First-principles data

PET-MAD-S 1.6 (machine-learned potential) predicts that gold(I) sulfide in Pn-3m has a cell volume per atom of 24.8 Å³/atom. In the lab, it shows a volume of 21.09 Å³/atom (diffraction).

MACE-MPA-0 (machine-learned potential) predicts that MnNbAs2 in P-3m1 (+2% biaxial strain in the (0001) plane) has a cell volume per atom of 17.3 Å³/atom.

r²SCAN gives Sr2OCl2 in Cmmm (at 6 GPa) a cell volume per atom of 21.5 Å³/atom.

GFN1-xTB (tight binding) predicts that hcp rhodium (at 4.5 GPa) has a cell volume per atom of 14.1 Å³/atom. Experimentally, Rh (Fm-3m) at ambient pressure has a volume of 13.75 Å³/atom (diffraction).

PBEsol gives MoTa3S8 in Immm (at 20 GPa) a cell volume per atom of 17.1 Å³/atom.

PBE gives Sn2Cu3Li in P-3m1 a cell volume per atom of 18.6 Å³/atom.

PBE gives GeSnO4 in Cmmm a cell volume per atom of 11.1 Å³/atom.

GFN1-xTB (tight binding) gives GeSi5N8 in R-3m (+2.4% biaxial strain in the (0001) plane) a cell volume per atom of 9.5 Å³/atom.

PET-MAD-S 1.6 (machine-learned potential) gives Ga5N2As3 in Imm2 (at 6 GPa) a cell volume per atom of 16.5 Å³/atom.

r²SCAN predicts that carbon in Fd-3m (-0.5% biaxial strain in the (001) plane) has a cell volume per atom of 5.6 Å³/atom. In experiments on unstrained C (Fd-3m), the volume is 5.67 Å³/atom (293 K, diffraction).

MACE-MPA-0 (machine-learned potential) predicts that V2LiNaSe4 in P2/m (+1.5% uniaxial strain along [001]) has a cell volume per atom of 20.5 Å³/atom.

PET-OMat-S (machine-learned potential) gives L10 CuNi in P4/mmm a cell volume per atom of 11.2 Å³/atom.

PBE predicts that bismuth scandate in R3c (at 2.5 GPa) has a cell volume per atom of 13.8 Å³/atom. Experiment gives BiScO3 (C2) at ambient pressure a volume of 13.73 Å³/atom (diffraction).

optB88-vdW gives lithium thiophosphate in I-42m (+2% uniaxial strain along [110]) a cell volume per atom of 19.8 Å³/atom.

SevenNet-0 (machine-learned potential) predicts that Nb2VW3 in Cmmm has a cell volume per atom of 16.4 Å³/atom.

LDA gives GeScSb3S7 in P3m1 (-1% uniaxial strain along [0001]) a cell volume per atom of 21.4 Å³/atom.

MACE-MPA-0+D3(BJ) (machine-learned potential) predicts that rock salt cesium bromide has a cell volume per atom of 47.0 Å³/atom.

PBE gives TiPbO2S in Pmm2 (at 3 GPa) a cell volume per atom of 16.0 Å³/atom.

PBE gives ScMn2Al9 in P6/mmm a cell volume per atom of 15.8 Å³/atom.

PET-OMAD-S (machine-learned potential) gives WSnO4 in P4/mmm (+1.2% biaxial strain in the (110) plane) a cell volume per atom of 10.7 Å³/atom. In experiments on unstrained WSnO4 (Pnna), the volume is 13.65 Å³/atom (diffraction).

rigid-ion Morse (force field) gives SnZn2SiO6 in R3 (+2.4% biaxial strain in the (0001) plane) a cell volume per atom of 10.5 Å³/atom.

rVV10 predicts that TaBiSr2O6 in Pmm2 has a cell volume per atom of 17.1 Å³/atom.

SevenNet-0 (machine-learned potential) gives ZnMgO2 in Cm (-1% biaxial strain in the (010) plane) a cell volume per atom of 12.2 Å³/atom.

LDA gives W2Ba3O9 in R-3c a cell volume per atom of 14.1 Å³/atom. As measured, it has a volume of 14.80 Å³/atom (diffraction).